First-principles data

Q: What does r2SCAN give for CoIrGeSi (P21) (remark: doubtful: the average over energy may be far from the value at the Fermi level itself, and can even change the other way)?
A: The density of states within about 0.2 eV of the Fermi energy is 0.311 states/eV per atom.

Q: What does PBE give for Pt2PdCoSi4 (Pm)?
A: The density of states within about 0.2 eV of the Fermi energy is 0.290 states/eV per atom.

Task: estimate the PBEsol result for Pt3Pd5 (Cmm2).
Answer: density of states within about 0.2 eV of the Fermi energy 1.955 states/eV per atom

Task: estimate the LDA result for ordered Si2.5Ge0.5C2 (P3m1) (at 16 gigapascals) (remark: doubtful: the cell's symmetry or starting geometry may have kept it from a lower structure).
Answer: density of states within about 0.2 eV of the Fermi energy 0.161 states/eV per atom

Q: What does r2SCAN give for hexagonal close-packed zirconium?
A: The density of states within about 0.2 eV of the Fermi energy is 0.887 states/eV per atom.

Task: estimate the PBEsol result for MoW5 (Cmmm).
Answer: density of states within about 0.2 eV of the Fermi energy 0.496 states/eV per atom

Q: What does WC give for CrNbSi (P-62m)?
A: The density of states within about 0.2 eV of the Fermi energy is 0.517 states/eV per atom.

Q: What does PBEsol give for HfTaSi (Ima2)?
A: The density of states within about 0.2 eV of the Fermi energy is 0.537 states/eV per atom, the polarization-averaged intraband plasma energy is 3.990 eV and the orientationally averaged ρλ figure of merit is 13.75 10⁻¹⁶ Ω m².

Q: What does r2SCAN give for Fe (Fm-3m) (remark: doubtful)?
A: The density of states within about 0.2 eV of the Fermi energy is 1.596 states/eV per atom, the mean Fermi velocity ⟨v_F⟩ is 3.790 10⁵ m/s, the Voigt–Reuss–Hill shear modulus is 184.2 GPa, the Young's modulus E in the Hill approximation is 462.5 GPa, the C11 is 454.1 GPa and the C12 is 245.5 GPa.
In the lab, Fe (Im-3m) shows a shear modulus of 81.6 GPa (293 K, soft). In the lab, Fe (α, bcc, Im-3m) shows a Young's modulus of 207 GPa (298 K).

Q: What does PW91 give for Co5Ge2Si3 (P4/mmm)?
A: The density of states within about 0.2 eV of the Fermi energy is 0.587 states/eV per atom, the DOS spin polarization near E_F is -26.28 % and the highest spin magnetic moment among all atomic sites is 0.679 Bohr magnetons.

Q: What does PBE give for Mn6GeSi (P4/mmm) (remark: not the ground state)?
A: The density of states within about 0.2 eV of the Fermi energy is 1.100 states/eV per atom, the DOS spin polarization near E_F is 51.66 % and the highest spin magnetic moment among all atomic sites is 1.864 Bohr magnetons.

Task: estimate the PBE result for PbScY (I4/mmm) (biaxially strained by -2.25% in the (001) plane).
Answer: density of states within about 0.2 eV of the Fermi energy 1.380 states/eV per atom, E_strained − E_unstrained 11.51 meV per atom and mean biaxial stress (tension positive) -3.019 GPa

Q: What does PBE give for rock-salt zirconium(III) nitride (Fm-3m)?
A: The density of states within about 0.2 eV of the Fermi energy is 0.337 states/eV per atom, the mean Fermi velocity ⟨v_F⟩ is 10.11 10⁵ m/s, the Voigt–Reuss–Hill shear modulus is 147.8 GPa, the Young's modulus E in the Hill approximation is 370.6 GPa, the C11 is 528.9 GPa and the C12 is 111.2 GPa.
Experimentally, it has a shear modulus of 153 GPa (rock salt, average shear modulus), a Young's modulus of 510 GPa (fcc), a C11 of 471 GPa (295 K, neutron scattering) and a C12 of 88 GPa (rock salt).

Q: What does LDA (VWN) give for Ca2TiReO6 (Fm-3m)?
A: The density of states within about 0.2 eV of the Fermi energy is 0.401 states/eV per atom.

Task: estimate the PBE result for a sheet of niobium(IV) selenide (in-plane ε_xx = ε_yy = -2.4%).
Answer: density of states within about 0.2 eV of the Fermi energy 0.890 states/eV per atom, E_strained − E_unstrained 16.37 meV per atom and average in-plane stress (tensile positive) -3.114 N/m

Q: What does LDA give for PtPdSi (P-62m) (-1.5% biaxial strain in the (0001) plane)?
A: The density of states within about 0.2 eV of the Fermi energy is 0.181 states/eV per atom, the E_strained − E_unstrained is 4.161 meV per atom and the mean biaxial stress (tension positive) is -3.413 GPa.